{"formula": "tetragonal Ca3W2N6", "sg": "I4/mmm", "case": "(101) surface plane, 11.4-Å-thick slab", "xc": "r²SCAN", "calculated direct gap Eg,dir [eV]": 0.820}
{"formula": "monoclinic Al5As2Sb3", "sg": "Cm", "case": "(010) surface plane, 4.2-Å-thick slab", "xc": "HSE06", "calculated direct gap Eg,dir [eV]": 2.361}
{"formula": "hexagonal PbS", "sg": "P63/mmc", "case": "(11-20) surface plane, 8.1-Å-thick slab", "experimental value": "bulk PbS (rocksalt, Fm-3m): smallest direct gap 0.41 eV (300 K)", "xc": "HSE06", "calculated direct gap Eg,dir [eV]": 1.633}
{"formula": "tetragonal MgZnO2", "sg": "P-4m2", "case": "(100) surface plane, 4.9-Å-thick slab", "experimental value": "MgZnO2 (alloy, P63mc): band gap 4.5 eV (film)", "xc": "HISS", "calculated direct gap Eg,dir [eV]": 4.448}
{"formula": "cubic Li2PtH6", "sg": "Fm-3m", "case": "(111) surface plane, 11.4-Å-thick slab", "xc": "HSE06", "calculated direct gap Eg,dir [eV]": 4.565}
{"formula": "CaMg5P4", "sg": "P-3m1", "case": "(11-20) surface, 6.3 Å film", "xc": "r²SCAN", "calculated direct gap Eg,dir [eV]": 1.437}
{"formula": "B-Ta2O5", "case": "(110) surface plane, 9.1-Å-thick slab", "experimental value": "bulk Ta2O5 (Amm2): band gap 4.0 eV (powder, diffuse reflectance)", "xc": "MS2", "calculated direct gap Eg,dir [eV]": 3.240}
{"formula": "tetragonal KInTe2", "sg": "I4/mcm", "case": "(100) surface plane, 12.8-Å-thick slab", "xc": "PBEsol+D3", "calculated direct gap Eg,dir [eV]": 1.370}